Calculated properties

- tetragonal Cu1 O6 Si2 Sr1 (P4/m): r²SCAN formation energy -2.6 eV per atom
- YPd2Ga2 (I4/mmm): r²SCAN formation energy -0.8 eV per atom
- orthorhombic In1 Lu1 Pt2 Sc1 (Imm2): r²SCAN formation energy -1.1 eV per atom
- alpha-quartz germanium oxide (P3121): HSE06 formation energy -1.7 eV per atom [expt.: formation enthalpy -550 kJ/mol, or -1.9 eV/atom (298 K, thermochemical tables)]
- Eu2IBrF2 (P4mm): r2SCAN+rVV10 formation energy -3.2 eV per atom
- orthorhombic Os1 Se3 Ta5 (Pmmn): r2SCAN+rVV10 formation energy -0.5 eV per atom
- CaPt4In2 (I4/mcm), no spin: r²SCAN formation energy -0.7 eV per atom
- hexagonal Cd1 F5 Lu1 (P63/mmc): GGA-PBE formation energy -3.1 eV per atom
- rhombohedral K2 Ni3 O4 (R-3m): r²SCAN formation energy -1.3 eV per atom
- orthorhombic dimanganese silicate (Cmcm): r²SCAN formation energy -2.4 eV per atom [expt.: Mn2SiO4 (Pnma): formation enthalpy -1730.5 kJ/mol (298 K)]
- Mn3Ni4Be2Tl (I4/mmm): r2SCAN+rVV10 formation energy -0.2 eV per atom
- La3Ta2N6 (I4/mmm): r²SCAN formation energy -1.6 eV per atom
- trigonal Ba4 Bi2 O9 (P-3m1): r²SCAN formation energy -2.1 eV per atom
- tetragonal P1 S1 Zr1 (P4/nmm): r²SCAN formation energy -1.4 eV per atom
- tetragonal Au1 Br6 Cs2 Cu1 (P4/mmm): r2SCAN+rVV10 formation energy -1.1 eV per atom
- triclinic Ba2 Cu1 Fe1 S4 (P-1): r²SCAN formation energy -1.4 eV per atom
- LiIrPbH6 (F-43m): r²SCAN formation energy -0.2 eV per atom
- tetragonal Ge1 Hg1 Se4 Zn1 (I-4): r2SCAN+rVV10 formation energy -0.4 eV per atom
- tetragonal Ge3 Ir1 U1 (I4mm): GGA-PBE formation energy -0.3 eV per atom
- monoclinic F4 Li1 Ni1 (C2): r2SCAN+U formation energy -2.3 eV per atom
- hexagonal iron trialuminide (P63/mmc): r²SCAN formation energy -0.2 eV per atom [expt.: FeAl3 (C2/m): formation enthalpy -105 kJ/mol (298 K)]
- orthorhombic beryllium dibromide (Pca21): HSE06+D3 formation energy -0.9 eV per atom [expt.: BeBr2 (Ibam): formation enthalpy -369.7 kJ/mol (298 K)]
- AlO(OH)·H2O (Pc): r2SCAN+rVV10 formation energy -1.9 eV per atom [expt.: Al2O3(H2O)3 (gibbsite, P21/c): formation enthalpy -2562.7 kJ/mol (298 K)]
- rhombohedral Cs3 Sb7 (R3m): HSEsol formation energy -0.3 eV per atom